Computed values

- Fe8Al2Si in R-3m, double counting: fixed, bands: r2scan, kelvin: 600: r2SCAN+DMFT at 600 K with a fixed double counting, paramagnetic, with an assumed rate for phonons DMFT resistivity at 600 K 176 μΩ-cm, Seebeck coefficient S of the paramagnetic phase at T = 600 K from DMFT -15 μV K⁻¹
- AgMgGaTe3 in Cm: r2SCAN modulus of elasticity in shear 15 GPa, elastic modulus 40 GPa
- Al2TeSe4 in I4/m: AMSET without the carriers' screening of phonons (r2SCAN's bands fitted to HSE06's, with spin-orbit coupling) AMSET hole drift mobility at T = 600 K 4 cm²/(V s), (S²σ)_max for hole doping (AMSET, T = 600 K) 4.7 μW/(cm K²), thermoelectric power from AMSET for 10¹⁹ holes/cm³ at 600 K 450 μV K⁻¹, peak p-type ZT at 600 K with an assumed lattice thermal conductivity 0.25, hole mobility μh at 600 K along the second-highest-mobility axis (AMSET) 4 cm²/(V s), 1/τ_POP (holes, pure crystal, 600 K) 332.4 per ps
- BaAg4Se3 in Cmcm: r2SCAN+rVV10 modulus of elasticity in shear 13 GPa, elastic modulus 37 GPa
- HfCrB4 in Cmmm: PBEsol V/N 8.7 Å3/atom
- Er5Zr3N8 in R-3m: phonons alone in r2SCAN, at 300 K electron mean free path λ at room temperature (r2SCAN, with any SOC correction) 9.8 nm, phonon contribution to the electrical resistivity at room temperature at the r2SCAN level, with any spin-orbit coupling (SOC) correction included 14.71 μΩ-cm
- In3SnI5 in P212121: r2SCAN+rVV10 modulus of elasticity in shear 8 GPa, elastic modulus 20 GPa
- Mg2SnSiAs4 in I-4, temperature: 300: HSE06 κL along the highest-κL direction (BTE, HSE06, 300 K) 14.19 W/m-K, HSE06-BTE average κ_lat at room temperature with no isotope scattering 14.28 W/m-K, HSE06-BTE ratio of four-phonon to total scattering for heat-conducting modes at room temperature 8.8 %, phonon mean free path at 50% cumulative lattice thermal conductivity at room temperature (BTE, HSE06) 242.2 nm, κph(300 K) along a from HSE06 Boltzmann transport calculations 13.90 W/m-K, lattice thermal conductivity κb at room temperature from HSE06 BTE calculations 13.90 W/m-K
- beta-lithium gallate: Boltzmann equation in the hybrid HSE06 off-diagonal share of the lattice thermal conductivity at room temperature in an HSE06 BTE calculation 1.07 %, max-to-min anisotropy ratio of the phonon thermal conductivity at room temperature from HSE06 BTE calculations 1.15, κL along the lowest-κ direction at room temperature (HSE06, BTE) 18.18 W/m-K, avg. phonon linewidth/frequency (300 K, BTE, HSE06) 1.00 %, average lattice thermal conductivity at room temperature (HSE06) 19.58 W/m-K; vs measured: thermal conductivity = 17 W/(m K) (single crystal, 295 K, 3-omega)
- LaMgGeSi in I41/amd: r2SCAN V/N 22.1 Å3/atom
- orthorhombic yttrium nickelate, gap: own, wavelength: 365, period: 100, width: 30, height: 150: r2SCAN, with independent particles film n at 365 nm 1.88, extinction coefficient κ of the film at a wavelength of 365 nm 0.92
- CaCrSi4O10 in P4/ncc: r2SCAN+U frequency shift per unit pressure of the highest Gamma-point phonon 7.57 cm⁻¹ per GPa, mode Grüneisen parameter of the highest-frequency zone-center phonon 0.60, dω/dP of the highest Raman-active mode 7.36 cm⁻¹ per GPa, lowest Grüneisen coefficient of Brillouin-zone-centre vibrations with frequencies exceeding 50 cm⁻¹ -12.66, bulk modulus B under hydrostatic conditions 102 GPa, highest Γ-point phonon frequency without LO–TO splitting 1285 cm-1